Computed values

With DFT-r2SCAN, we obtain for cubic CaCd2La (Fm-3m) (remark: without LO-TO splitting) a top optical phonon of 159 cm⁻¹.

With DFT-r2SCAN, we obtain for ZrTiAs (I4/mmm) (at 5 GPa) (remark: without LO-TO splitting) a top optical phonon of 368 cm⁻¹.

Calculations on rhombohedral ZnSe (R3m) (+2% biaxial strain in the (0001) plane, other dimensions held) with PET-OMat-S (machine-learned potential) (remark: without LO-TO splitting) yield a top optical phonon of 216 cm⁻¹. In the lab, unstrained ZnSe (zinc blende, F-43m) shows a highest zone-centre phonon of 205 cm⁻¹ (powder, 300 K, Raman scattering).

Calculations on trigonal Ga9NAs8 (P31m) (+0.8% biaxial strain in the (10-10) plane) with PET-MAD-S 1.6+D3(BJ) (machine-learned potential) (remark: without LO-TO splitting) yield a top optical phonon of 466 cm⁻¹.

Calculations on tetragonal Ta3W2Co (P4/mmm) (on the lattice of Ta3W2Mo) with DFT-PBEsol (remark: without LO-TO splitting) yield a top optical phonon of 193 cm⁻¹.

Calculations on SrCa2As2 (P-3m1) (-1.2% biaxial strain in the (0001) plane) with r2SCAN+D3(BJ)-ATM (remark: without LO-TO splitting) yield a top optical phonon of 230 cm⁻¹.

With DFT-HSE06, we obtain for trigonal Pb2H2O2ClBr (P3m1) (remark: without LO-TO splitting) a top optical phonon of 3786 cm⁻¹.

Calculations on hexagonal RbScTe2 (P63/mmc) (+0.8% biaxial strain in the (0001) plane) with DFT-r2SCAN (remark: without LO-TO splitting) yield a top optical phonon of 240 cm⁻¹.

Calculations on hexagonal CsLuSe2 (P63/mmc) (on the lattice of CsLuS2) with r2SCAN+D3(BJ)-ATM (remark: without LO-TO splitting) yield a top optical phonon of 221 cm⁻¹.

Calculations on PtAl5 (C2/m) with EAM (force field) (remark: without LO-TO splitting) yield a top optical phonon of 324 cm⁻¹.

Calculations on LiTe (P-1) with DFT-PBEsol (remark: without LO-TO splitting) yield a top optical phonon of 316 cm⁻¹.

With SevenNet-0 (machine-learned potential), we obtain for monoclinic AlGa2NO7 (Cm) (remark: without LO-TO splitting) a top optical phonon of 1366 cm⁻¹.